Computed values

| Crystal | Symmetry | System | expt. | Functional | Remark | net spin moment [μ_B/atom] |
|---|---|---|---|---|---|---|
| cubic AlMn | Pm-3m, No. 221 | (110) plane strained biaxially by +1% | - | HSE | - | 1.80 |
| MgHgMn2Te4 | R3m | - | - | r²SCAN | not the ground state | 1.25 |
| MnPd5As | P4/mmm | - | - | v2-sregTM | not the ground state | 0.00 |
| Fe3PtNi2 | Pmma | - | - | rev-vdW-DF2+SOC | - | 1.58 |
| fcc Fe | Fm-3m, No. 225 | under uniaxial strain of -1% in the [110] direction | Fe (fcc, Fm-3m): saturation moment per atom = 2.5 μB (film, metastable fcc, epitaxial, high-spin, lattice constant 3.65 A) | MS-B86bl | - | 2.66 |
| tetragonal Al₂PdRhFe₂Ti₂ | P-4m2, No. 115 | - | - | rVV10 | - | 0.03 |
| trigonal SnIrBaO₆ | P312, No. 149 | - | - | TM | - | 0.33 |
| tetragonal CrNbF₆ | P4/mmm, No. 123 | - | - | r²SCAN | - | 0.35 |
| hexagonal Bi₂NiMn₆ | P-62m, No. 189 | (10-10) plane strained biaxially by -3% | - | HSE | - | 0.04 |
| trigonal CeLi₃Sb₂ | P-3m1, No. 164 | shear strain of +2.4% between the [11-20] and [1-100] directions | - | r²SCAN+SOC | - | 0.17 |
| antiperovskite Co₃FeN | - | under uniaxial strain of -1.2% in the [110] direction | - | LDA | - | 1.43 |
| Na2MnSiSe4 | P-4 | +1% biaxial strain in the (100) plane, other dimensions held | - | HSE | - | 0.00 |
| tetragonal CrGeO₄ | P-42₁m, No. 113 | in the MoGeO₄ lattice | - | GGA-PBEsol | - | 0.33 |
| AmOBr | - | two-dimensional structure, ε_biax = +2.25% in plane | - | TM | - | 2.00 |
| FeH3 | Pm-3m | - | - | rSCAN | - | 0.18 |
| orthorhombic PtCoMnHf | Pmmm, No. 47 | (001) in-plane biaxial strain of +1%, no out-of-plane cell relaxation | - | GGA-PBEsol | - | 0.95 |
| trigonal NiCo₄Pt | P3m1, No. 156 | - | - | LDA | - | 1.24 |
| tetragonal Ru₂V₂Ti₂ScZr | P-4m2, No. 115 | - | - | GGA-PBEsol | - | 0.00 |
| orthorhombic Al₃Ni₃Co₂ | Amm2, No. 38 | at a pressure of 2.5 GPa | - | GGA-PBEsol | - | 0.13 |
| Ta4RuFe3 | P4/mmm | - | - | AM05 | - | 0.42 |
| tetragonal CoIr₃ | I4/mmm, No. 139 | +2% axial strain along [001] at fixed cross-section | - | HSE | - | 0.68 |
| tetragonal Co₂B | I4/mcm, No. 140 | +1% axial strain along [110] at fixed cross-section | unstrained Co2B (I4/mcm): saturation moment per atom = 0.5222 μB (single crystal, easy-axis spontaneous magnetization from Arrott-Belov plots) | optB86b-vdW | - | 0.58 |
| Mo3Co4Sn2 | P-3m1 | - | - | HSE | - | 0.85 |
| trigonal MnNaRb₂H₆ | P-3m1, No. 164 | - | - | AM05 | - | 0.20 |
| tetragonal Co₁₅Fe₄Mn | P4/mmm, No. 123 | - | - | GGA-PBEsol | - | 1.40 |
| trigonal MnN₂Se₂ | P-3m1, No. 164 | (0001) in-plane biaxial strain of +3%, no out-of-plane cell relaxation | - | rev-vdW-DF2 | - | 0.57 |
| full-Heusler GaMnCo₂ | - | (001) plane strained biaxially by +3.6% | unstrained GaMnCo2 (cubic Heusler, Fm-3m): saturation moment per atom = 1.01 μB | WC | - | 1.03 |
| TiNbAu8 | P4/m | - | - | GGA-PBEsol | - | 0.05 |
| FeCo3Zn4 | P4/mmm | -1.5% biaxial strain in the (001) plane | - | GGA-PBEsol | - | 0.72 |
| cubic PbNi₃ | Pm-3m, No. 221 | in the Pd₃Pb lattice | - | PBEsol+SOC | - | 0.00 |
| VFeCo6 | P-6m2 | - | - | r²SCAN | doubtful | 1.25 |
| trigonal Ce₂CN₂O₂ | P-3m1, No. 164 | in the Sm₂CN₂O₂ lattice | - | PBEsol+SOC | - | 0.27 |